1. IrO2 [P42/mnm]: r2SCAN meta-GGA bulk modulus 305 GPa
2. orthorhombic MoN [#62]: r2SCAN meta-GGA bulk modulus 355 GPa [measured: MoN (P63mc): bulk modulus 345 GPa (powder, synchrotron X-ray diffraction in a diamond anvil cell)]
3. hexagonal TaB₂ [#191]: r2SCAN meta-GGA bulk modulus 315 GPa [measured: bulk modulus 336.3 GPa (AlB2-type hexagonal, powder, equation of state from high-pressure X-ray diffraction)]
4. hexagonal Ru [#194]: r2SCAN meta-GGA bulk modulus 338 GPa [measured: Ru (hexagonal, P63/mmc): bulk modulus 321 GPa]
5. hexagonal Os [#194]: r2SCAN meta-GGA bulk modulus 427 GPa [measured: bulk modulus 411 GPa (hcp, powder, 300 K, angle-dispersive XRD in diamond anvil cell)]
6. tetragonal Ta₄N₃ [#139], ordered alloy: r2SCAN meta-GGA bulk modulus 324 GPa